First-principles data

MgPb4SeTe4 (C2/m, monoclinic) by DFT (LDA) -> calculated band gap 0.54 eV
CdS (P42/mnm) by hybrid DFT (HSE06) -> calculated band gap 2.29 eV [measured: CdS (hexagonal, P63mc): band gap 2.42 eV]
CuGaRh2 (Fm-3m, cubic) by hybrid DFT (HSE06) -> calculated band gap 0.00 eV
C6Mo5W (P-6m2, hexagonal) by OFR2 -> calculated band gap 0.00 eV
tetragonal ZrOS (P4/nmm) by DFT (r2SCAN) -> calculated band gap 1.19 eV
CrMn2Sn (F-43m, cubic) by BLYP -> calculated band gap 0.00 eV
ClHPbSe (C2/m, monoclinic), under biaxial strain of -1.5% in the (001) plane by MS0 -> calculated band gap 1.99 eV
Bi2NaO6Sc (R3, rhombohedral), under biaxial strain of +3% in the (0001) plane by hybrid DFT (HSE06) -> calculated band gap 1.49 eV
Pt2Se4Te2Ti (P-3m1, trigonal), +2% strain applied along the [11-20] axis by rVV10 -> calculated band gap 0.00 eV
IrNi2Ta3 (P4/mmm, tetragonal) by optB88-vdW -> calculated band gap 0.00 eV
GaZn3 (I4/mmm, tetragonal) by hybrid DFT (HSE06) -> calculated band gap 0.00 eV
Br2Cs2I2Mg (I4/mmm, tetragonal) by GW (G₀W₀@HSE06) -> calculated band gap 5.68 eV
elemental phosphorus (P) (R-3m, rhombohedral), under 2 GPa by DD-r²SCANH -> calculated band gap 2.70 eV [measured: P (orthorhombic layered black phosphorus, Cmce) at ambient pressure: band gap 0.3 eV (electrical measurements)]
Hf3Si5 (P-62m) by MS0 -> calculated band gap 0.00 eV
PdV5 (Cmmm, orthorhombic) by HSE03 -> calculated band gap 0.00 eV
Cu8NbTaTi2 (C2/m, monoclinic), under biaxial strain of +2% in the (010) plane, other dimensions fixed by hybrid DFT (HSE06) -> calculated band gap 0.00 eV